Formula, Space group, Case, Theory, Remark, Result, measured
Ca2PtAu, P4/mmm, "In substituting for Au, 1 in 8", HSE12s, -, electronic density of states near the Fermi level (within about 0.4 eV) 0.355 states/eV per atom, -
TaWC, P-3m1, -, r²SCAN+SOC, -, electronic density of states near the Fermi level (within about 0.4 eV) 0.334 states/eV per atom, -
Ga6Al2N5As3, "P1, triclinic", "V_N⁰ (site 1 of 5), 32-site supercell", DFT (LDA), -, electronic density of states near the Fermi level (within about 0.4 eV) 0.130 states/eV per atom, -
V2Al, "I4/mmm, tetragonal", "neutral vanadium-on-aluminum antisite, 27-site supercell", DFT-HSE06, -, electronic density of states near the Fermi level (within about 0.4 eV) 0.617 states/eV per atom, -
ordered Hf0.125Zr0.25Ti0.625N, "R3m, rhombohedral", -, OFR2, -, electronic density of states near the Fermi level (within about 0.4 eV) 0.403 states/eV per atom, -
Mn2Pd3Ag5Au, Cm, -, DFT-r2SCAN, -, electronic density of states near the Fermi level (within about 0.4 eV) 0.346 states/eV per atom; spin polarization near the Fermi level -19.40 %; largest local magnetic moment (spin contribution) 4.410 Bohr magnetons; mixing energy relative to Mn2Pd3Au6 and Mn2Pd3Ag6 in the C2/m structure -4.545 meV/atom, -
full-Heusler Co2FeSi, -, "Zn_Fe, 1 out of 8", DFT-HSE06, -, electronic density of states near the Fermi level (within about 0.4 eV) 0.124 states/eV per atom; spin polarization near the Fermi level 82.55 %; net magnetic moment of the simulation cell (spin only) 42 Bohr magnetons; largest local magnetic moment (spin contribution) 3.263 Bohr magnetons, -
CrFeAs, "P-62m, hexagonal", -, optPBE-vdW, not the ground state, electronic density of states near the Fermi level (within about 0.4 eV) 1.033 states/eV per atom; spin polarization near the Fermi level 22.08 %; largest local magnetic moment (spin contribution) 1.933 Bohr magnetons, "ordered moment 1.11 μB (single crystal, for Cr, 2.5 K, single-crystal neutron diffraction)"
Y3Ni8Ag, "Cm, monoclinic", -, BEEF-vdW, -, electronic density of states near the Fermi level (within about 0.4 eV) 0.845 states/eV per atom, -
Y2Co3Ge, R-3m, "neutral C interstitial, 24-atom cell", DFT-HSE06, "doubtful: the cells may be in different spin or electronic states, so their differences needn't come from the stated change", electronic density of states near the Fermi level (within about 0.4 eV) 0.348 states/eV per atom, -
Hf2PdH2, "I4/mmm, tetragonal", "V_Hf⁰, 25-site supercell", r²SCAN+D3(BJ)+SOC, -, electronic density of states near the Fermi level (within about 0.4 eV) 0.491 states/eV per atom, -
MgIrCuAl, "F-43m, cubic", "Ru_Ir, 1 out of 8", r²SCAN-L, doubtful, electronic density of states near the Fermi level (within about 0.4 eV) 0.372 states/eV per atom, -
Hf6TiN7, "I4/mmm, tetragonal", "Zr_Hf (site 1 of 3), 8.33% Zr substitution", DFT-PBEsol, -, electronic density of states near the Fermi level (within about 0.4 eV) 0.328 states/eV per atom, -
UCoAs2, "P4/nmm, tetragonal", "La_U, 1 out of 8", DFT-PBEsol, doubtful, electronic density of states near the Fermi level (within about 0.4 eV) 1.488 states/eV per atom; spin polarization near the Fermi level 42.98 %; net magnetic moment of the simulation cell (spin only) 14.12 Bohr magnetons; largest local magnetic moment (spin contribution) 1.341 Bohr magnetons, -
beta-dichromium nitride, "P-31m, trigonal", "W_Cr, 1 out of 18", DFT-HSE06, -, electronic density of states near the Fermi level (within about 0.4 eV) 0.648 states/eV per atom, -
A-site-ordered perovskite LuFe4Cu3O12, -, "V_Fe⁰, 40-site supercell", SOGGA, -, electronic density of states near the Fermi level (within about 0.4 eV) 0.425 states/eV per atom; spin polarization near the Fermi level -20.86 %; net magnetic moment of the simulation cell (spin only) 18.75 Bohr magnetons; largest local magnetic moment (spin contribution) 3.145 Bohr magnetons, -